First-principles data

- Ge₂SSe (R3̄m, no. 166): MACE-MPA-0 (machine-learned potential) volume 21.4 Å³ per atom
- B2 AgF, +2% biaxial strain parallel to (001), zero out-of-plane strain: PET-OMat-S (machine-learned potential) lowest optical phonon at the zone centre (negative if imaginary) 89.76 cm⁻¹
- PbMnCu₂S₄ (I4̄2m, no. 121): MS2 volume 21.1 Å³ per atom
- AlScLu₂O₆ (P4/mmm, no. 123): MACE-MPA-0 (machine-learned potential) formation energy -3.16 eV per atom
- Tl2TaNbO6 (P4/mmm), +2% uniaxial strain along [110]: GGA-PBEsol lattice constant a 4.059 Å, lattice constant c 8.045 Å, density 9.757 g/cm³, mean distance to the nearest neighbour 2.182 Å, shortest distance from O to its first shell of neighbours 2.010 Å, longest distance from O to its first shell of neighbours 2.030 Å
- CaSrNCl (R3m, no. 160), +3.6% biaxial strain parallel to (0001), zero out-of-plane strain: DFT-LDA theoretical smallest direct gap 2.009 eV
- In₂Cd₃GeO₈ (Cm, no. 8), [100] axis strained uniaxially by -3%: DFT-LDA mean electron effective mass 0.16 electron masses
- AlIn₃N₄ (R3m, no. 160): GGA-PBEsol shear modulus (Hill average) 59.97 GPa, Young's modulus (Hill average) 158.4 GPa, elastic constant C11 240.6 GPa, elastic constant C12 101.4 GPa, elastic constant C13 87.99 GPa, elastic constant C33 292.9 GPa
- rhombohedral PbCsF₃: PET-MAD-S 1.6 (machine-learned potential) volume 22.1 Å³ per atom [measured: volume = 21.84 Å³/atom (diffraction)]
- L10-ordered GaMn: r²SCAN density of states within about 0.2 eV of the Fermi level 0.476 states/eV per atom, mean Fermi velocity 5.513 10⁵ m/s, spin polarisation near the Fermi level -22.69 %, largest spin moment on one atom 3.039 μB
- Al₃Cu₂Ir (Cmmm, no. 65), +2.4% biaxial strain parallel to (001): r²SCAN volume 13.4 Å³ per atom
- MnCrSe₂ (P4/mmm, no. 123): GGA-PBE net magnetic moment 2.15 μB per atom
- Nb₂Se₅ (P2/m, no. 10): GGA-PBEsol density of states within about 0.2 eV of the Fermi level 0.638 states/eV per atom
- CrTi₄N₅ (I4/m, no. 87): LAK density of states within about 0.2 eV of the Fermi level 0.421 states/eV per atom, spin polarisation near the Fermi level 6.46 %, largest spin moment on one atom 2.585 μB
- NaCl-type AgI: DFT-LDA theoretical band gap 0.33 eV [measured: AgI (phase not stated): band gap = 2.8 eV (298 K)]
- CdHgS2 (P-4m2), +4.5% shear strain between [110] and [001]: CHGNet 0.3.0+D3(BJ) (machine-learned potential) (remark: without LO-TO splitting) highest zone-center phonon frequency 287 cm⁻¹
- Pt2LaZn (P4/mmm): r²SCAN lowest optical phonon at the zone centre (negative if imaginary) 52.58 cm⁻¹
- FeCrSb₂ (P3̄m1, no. 164): GGA-PBE net magnetic moment 0.64 μB per atom
- La4O4SSe (P2/m), +3.6% biaxial strain in the (001) plane: GGA-PBE theoretical band gap 2.41 eV
- VLi₃O₃ (Fmm2, no. 42): PBE+U formation energy -2.12 eV per atom
- SiGe₅N₈ (Cc, no. 9): HSE theoretical band gap 4.25 eV
- Co₂TaCu (P4/mmm, no. 123), in the TiTaCo₂ lattice: GGA-PBE density of states within about 0.2 eV of the Fermi level 1.174 states/eV per atom, mean Fermi velocity 2.587 10⁵ m/s, spin polarisation near the Fermi level -5.28 %, largest spin moment on one atom 0.290 μB, Drude plasma energy (mean over directions) 4.589 eV, Drude plasma energy (in the basal plane) 4.393 eV
- B3AlN2P2 (P3m1): GGA-PBE formation energy -0.42 eV per atom
- MoSTe, 2D form, +2% uniaxial strain along the shortest lattice vector, other dimensions fixed: GGA-PBE (remark: doubtful) ionization potential 5.77 eV
- HfGe₃O₈ (Immm, no. 71): GGA-PBEsol mean electron effective mass 0.26 electron masses
- RePbSe₄ (P3m1, no. 156), at 1.5 GPa: MS2 density of states within about 0.2 eV of the Fermi level 0.704 states/eV per atom, spin polarisation near the Fermi level 23.01 %, largest spin moment on one atom 0.776 μB
- body-centered cubic Sn, at 0.5 GPa: GGA-PBE density of states at the Fermi level 0.602 states/eV per atom, mean Fermi velocity 14.60 10⁵ m/s, elastic constant C11 39.02 GPa, elastic constant C12 54.73 GPa, elastic constant C44 17.66 GPa
- ZnSnSSe (P6̄m2, no. 187), at 1 GPa: rev-vdW-DF2 lattice constant a 3.856 Å, lattice constant c 17.16 Å, density 4.437 g/cm³, mean distance to the nearest neighbour 2.482 Å, shortest distance from S to its first shell of neighbours 2.232 Å, longest distance from S to its first shell of neighbours 2.232 Å
- NiPt₂Co (Pmmm, no. 47), -4.5% biaxial strain parallel to (001), zero out-of-plane strain: GGA-PBEsol mean distance to the nearest neighbour 2.526 Å, shortest distance from Ni to its first shell of neighbours 2.529 Å, longest distance from Ni to its first shell of neighbours 2.669 Å
- RuPbO₃ (Pm3̄m, no. 221): r²SCAN (remark: doubtful) volume 12.4 Å³ per atom
- SnGeSi₆O₁₆ (C2, no. 5), +2% biaxial strain parallel to (010), zero out-of-plane strain: GGA-PBEsol mean electron effective mass 0.84 electron masses
- Ti₃ZrO₈ (C222, no. 21), +1.5% biaxial strain parallel to (010): PET-OMat-S (machine-learned potential) energy relative to the unstrained cell 4.676 meV/atom, mean in-plane stress, positive in tension 3.990 GPa